Sc5Bi4Se (space group R-3m)
functional: r²SCAN
ΔH_f: -1.0 eV atom⁻¹

tetragonal Cu4O3 (space group I4_1/amd, No. 141)
functional: r²SCAN
volume per atom: 12 Å³ per atom
expt.: volume = 12.09 Å³/atom (diffraction)

monoclinic In3GaN4 (space group Cm, No. 8)
functional: HSE06
net magnetic moment μ: 0.0 Bohr magnetons per atom

Sr6FeRh3O12 (space group R32)
functional: r2SCAN+U
shear modulus of elasticity: 66 GPa
tensile modulus: 169 GPa

Y3GeN2 (space group P63/mmc), (20-21) surface
functional: r2SCAN+rVV10
surface energy σ: 1.5 J/m^2

orthorhombic Rb2Mn3S4 (space group Ibam, No. 72)
functional: r2SCAN+DMFT at 600 K
magnetic-ion contribution to the states at the poorer edge of the DMFT gap (0 if there is no gap or a wide band sets it): 41 %

TmMnSi (space group Pnma)
functional: r²SCAN
ΔH_f: -0.7 eV atom⁻¹

orthorhombic TiVP (space group Pnma, No. 62)
functional: r²SCAN
volume per atom: 13 Å³ per atom

triclinic Ti6VO12 (space group P1, No. 1)
functional: r2SCAN+U
volumetric mass density: 4.54 g/cm3
E_hull (compound itself excluded from the hull): 35 meV atom⁻¹

rhombohedral LiScO2 (space group R-3m, No. 166)
functional: r²SCAN
shear modulus of elasticity: 71 GPa
tensile modulus: 177 GPa

orthorhombic Sc6SbSe4 (0 0 1) (space group Cmcm, No. 63)
functional: r²SCAN
surface energy σ: 0.8 J/m^2

orthorhombic BiMn2SbO6 (space group Pnma, No. 62)
functional: r2SCAN+U
volume per atom: 15 Å³ per atom

tetragonal MgHgSn2P4 (1 0 3) (space group I-4, No. 82)
functional: r2SCAN+rVV10
remark: may be polar
surface energy σ: 0.8 J/m^2

rhombohedral Rb2Sr(SeO4)2 (space group R-3m, No. 166)
functional: r²SCAN
shear modulus of elasticity: 20 GPa
tensile modulus: 51 GPa

cubic Mg3NiO4 (space group Pm-3m, No. 221)
functional: HSE06
net magnetic moment μ: 0.0 Bohr magnetons per atom

tetragonal BaMn2Ge2 (1 0 5) (space group I4/mmm, No. 139)
functional: r²SCAN
workfunction: 3.0 eV

C15 TaCo2 (space group Fd-3m, No. 227)
functional: PBEsol+DMFT at 600 K with a fixed double counting
magnetic-ion contribution to the states at the poorer edge of the DMFT gap (0 if there is no gap or a wide band sets it): 0.00 %

CuAl2-type Ta2Ni (0 0 1), spin polarization neglected
functional: r²SCAN
surface energy σ: 3.0 J/m^2

monoclinic Mg2HgTe3 (space group Cc, No. 9)
functional: HSE06
theoretical lowest direct bandgap: 2.02 eV
volumetric mass density: 5.10 g/cm3
E_hull (compound itself excluded from the hull): 9 meV atom⁻¹

tetragonal Y2WO6 (space group I-42m, No. 121)
functional: G₀W₀@r2SCAN
offset of the lowest direct bandgap above the fundamental bandgap in one-shot GW before excitonic corrections: 0.21 eV

MoN (space group P63/mmc)
functional: PBEsol+DMFT at 600 K
magnetic-ion contribution to the states at the poorer edge of the DMFT gap (0 if there is no gap or a wide band sets it): 0.00 %

orthorhombic Sr4Zn3Ga (space group Pmm2, No. 25)
functional: r²SCAN
net magnetic moment μ: 0.1 Bohr magnetons per atom

orthorhombic Li2MnSi2O6 (space group Fdd2, No. 43)
functional: r2SCAN+U
volume per atom: 12 Å³ per atom

rutile-type CoF2 (1 0 1)
functional: r²SCAN
surface energy σ: 0.7 J/m^2

orthorhombic Al4SiC4 (1 0 2) (space group Pnma, No. 62)
functional: r²SCAN
surface energy σ: 2.0 J/m^2

triclinic LaNiIrO6 (space group P1, No. 1)
functional: r²SCAN
ΔH_f: -1.5 eV atom⁻¹

tetragonal Zr4TaAl3 (4 1 1) (space group I4/mcm, No. 140)
functional: r²SCAN
workfunction: 3.9 eV

CaCo2H6 (space group P6/mmm)
functional: r²SCAN
ΔH_f: -0.2 eV atom⁻¹

trigonal Zn3MnS4 (space group P3m1, No. 156), start: HSE06
functional: G₀W₀@HSE06
G₀W₀(HSE06) fundamental gap: 3.94 eV
smallest same-spin direct gap from G0W0 on top of HSE06: 3.94 eV
splitting between majority- and minority-spin conduction band edges in HSE06-based G0W0: 0.00 eV
valence band edge spin splitting (HSE06+G0W0): 0.00 eV

tetragonal CaHg8 (4 1 1) (space group I4/mmm, No. 139)
functional: r²SCAN
surface energy σ: 0.4 J/m^2

tetragonal BaHg8 (space group I4/mmm, No. 139)
functional: r²SCAN
theoretical electronic band gap: 0.0 eV

delafossite CuAlO2 (space group R-3m)
functional: r²SCAN
volumetric mass density: 5.14 g/cm3
E_hull (compound itself excluded from the hull): -27 meV atom⁻¹
atomization energy per atom: 5.58 eV atom⁻¹
expt.: density = 5.104 g/cm³ (rhombohedral, X-ray)